Compound  Space group  Case  Theory  Remark  Result  observed
Na$_{2}$NbVS$_{4}$  P$\bar{6}$m2, hexagonal  -  LDA  -  E$_{form}$ -1.43 eV per atom  -
BaLi$_{2}$SiS$_{3}$Se  P1, triclinic  -  SG4  -  effective mass of electrons 0.42 m_e  -
Sn$_{4}$S$_{6}$SeTe  R3m, rhombohedral  +3.6% shear strain between [11-20] and [0001]  HSE06  -  calculated band gap E$_{g}$ 0.96 eV  -
BeZnSeTe  Pmm2, orthorhombic  -3% biaxial strain in the (010) plane  r²SCAN  -  unit cell dimension a 3.858 Å; b-axis lattice constant 4.087 Å; unit-cell parameter c 5.515 Å; calculated density 5.366 g/cc; average distance from each atom to its closest neighbor 2.350 Å; smallest first-neighbour distance of tellurium 2.431 Å  -
Rh$_{2}$CoPtAl$_{4}$  R$\bar{3}$m, rhombohedral  -  rev-vdW-DF2  doubtful: it includes the strain energy of another functional's geometry  E$_{form}$ -0.89 eV per atom  -
ScAgNiGa  P-6m2  -  r²SCAN  -  calculated density 7.132 g/cc; average distance from each atom to its closest neighbor 2.608 Å; unit cell dimension a 4.229 Å; unit-cell parameter c 8.454 Å; shortest Ag nearest-neighbor distance 2.706 Å  -
Cu$_{2}$Pd$_{2}$In$_{3}$Sn  Pmm2, orthorhombic  -  MACE-MPA-0 (machine-learned potential)  -  cell volume per atom 18.8 A^3/atom  -
PtSeO$_{4}$  Cmcm, orthorhombic  at 7.5 GPa  optB88-vdW  -  calculated band gap E$_{g}$ 0.51 eV  -
Ta$_{7}$VAu$_{4}$  I4mm, tetragonal  -  PBEsol  -  cell volume per atom 17.0 A^3/atom  -
SiClF$_{3}$  Cmc2$_{1}$, orthorhombic  at 3 GPa  LDA  -  calculated band gap E$_{g}$ 6.90 eV  -
Ge$_{3}$Sn$_{2}$S$_{3}$Te$_{2}$  Cm, monoclinic  -  BEEF-vdW  -  calculated band gap E$_{g}$ 0.33 eV  -
alpha-B  R$\bar{3}$m, rhombohedral  +1.6% uniaxial strain along [11-20]  PBEsol  -  calculated band gap E$_{g}$ 1.39 eV  unstrained B (β (rhombohedral), R-3m): band gap = 1.6 eV
Ti$_{3}$Pd$_{3}$GeSi$_{2}$  Imm2, orthorhombic  -  TPSS  -  strong-absorption edge at α = 10 × 10⁴ cm⁻¹ 1.486 eV; power reflection coefficient at 589 nm 63.23 %; index of refraction at 589 nm 4.513; k at 589 nm 4.325; index of refraction at 193 nm 1.056; k at 193 nm 2.525  -
ordered Ta$_{1.5}$Nb$_{1.5}$W  Imm2, orthorhombic  at 4 GPa  r²SCAN  -  D(E) averaged from about 0.2 eV below to about 0.2 eV above E$_{F}$ 1.010 states/eV per atom  -
MgZrTe$_{2}$  P6$_{3}$/mmc, hexagonal  at 0.5 GPa  MS2  -  calculated band gap E$_{g}$ 0.27 eV  -
Pt7Pd2  P-62m  -  r²SCAN  -  C33 453.4 GPa; C44 13.97 GPa; Hill-averaged Poisson ratio 0.446; longitudinal wave speed c$_{L}$ in a polycrystal 3.860 km s⁻¹; v$_{t}$ (polycrystal) 1.207 km s⁻¹; Debye temperature from elastic wave velocities 164.7 K  -
BaCuCrAs2  I-4m2  spins up-up-down  HISS  -  D(E) averaged from about 0.4 eV below to about 0.4 eV above E$_{F}$ 0.255 states/eV per atom; near-E$_{F}$ spin polarization 26.51 %; max. atomic spin moment m$_{s}$ 3.478 μ_B  -
Pb$_{2}$Zr$_{3}$O$_{8}$  C2/m, monoclinic  +0.5% biaxial strain in the (010) plane  PET-MAD-S 1.6 (machine-learned potential)  -  elastic strain energy 0.289 meV per atom; average of the two in-plane principal stresses (tension taken as positive) 0.572 GPa  -
MgMoF$_{6}$  R$\bar{3}$, rhombohedral  -  r²SCAN  doubtful: it includes the strain energy of another functional's geometry  E$_{form}$ -3.09 eV per atom  -
orthorhombic Ti$_{3}$Sn  -  -1.5% biaxial strain in the (001) plane  HSE06  -  D(E) averaged from about 0.2 eV below to about 0.2 eV above E$_{F}$ 0.615 states/eV per atom; elastic strain energy 6.921 meV per atom; average of the two in-plane principal stresses (tension taken as positive) -4.323 GPa  -
PbSi$_{7}$C$_{3}$Ge$_{5}$  R3m, rhombohedral  at 4 GPa  r²SCAN  -  unit cell dimension a 3.651 Å; unit-cell parameter c 72.34 Å; calculated density 4.790 g/cc; average distance from each atom to its closest neighbor 2.121 Å; smallest first-neighbour distance of silicon 1.853 Å; maximum distance from Si to its first-shell neighbors 2.346 Å  -
Al$_{6}$SbAs$_{5}$  R3, rhombohedral  -  GFN1-xTB (tight binding)  -  C44 20.51 GPa; Hill-averaged Poisson ratio 0.332; Vickers hardness (empirical model) 3.775 GPa; longitudinal wave speed c$_{L}$ in a polycrystal 4.925 km s⁻¹; v$_{t}$ (polycrystal) 2.469 km s⁻¹; Debye temperature from elastic wave velocities 293.3 K  -
Ca$_{3}$NiN$_{3}$  Cmcm, orthorhombic  -  SevenNet-l3i5 (machine-learned potential)  -  wavenumber of the lowest-lying optical phonon at the Brillouin zone centre (negative if imaginary) 102.5 cm^-1  -
Nb$_{2}$Se$_{3}$  P2$_{1}$/m, monoclinic  +3.6% biaxial strain in the (100) plane  r²SCAN  -  cell volume per atom 21.7 A^3/atom  unstrained Nb2Se3 (P21/m): volume = 20.02 Å³/atom (diffraction)
SnAl$_{2}$GeP$_{4}$  Amm2, orthorhombic  Amm2 order with 0% unlike pairs  r²SCAN  -  cell volume per atom 21.1 A^3/atom  -
HfTa2VC3  R3m  +2% biaxial strain in the (0001) plane  BEEF-vdW  -  cell volume per atom 12.6 A^3/atom  -
RbBrF$_{2}$  R$\bar{3}$m, rhombohedral  -  HSE06  -  calculated band gap E$_{g}$ 4.63 eV  -
CrMn$_{3}$S$_{6}$  R$\bar{3}$, rhombohedral  -  HSE06  -  max. atomic spin moment m$_{s}$ 3.926 μ_B  -
In$_{4}$GeO$_{4}$  Cmc2$_{1}$, orthorhombic  -  SevenNet-l3i5 (machine-learned potential)  -  bulk modulus 41 GPa  -
GeC  R3m, rhombohedral  -  GFN1-xTB (tight binding)  -  calculated lowest direct bandgap 3.018 eV  -
γ-PbGe$_{4}$O$_{9}$  -  -  WC  -  cell volume per atom 12.9 A^3/atom  volume = 12.59 Å³/atom (diffraction)
FeCoAl$_{2}$  P4/mmm, tetragonal  -  r²SCAN  doubtful: it relaxed to a cell whose proportions differ from the given one's by over 8%  wavenumber of the lowest-lying optical phonon at the Brillouin zone centre (negative if imaginary) 190.3 cm^-1  -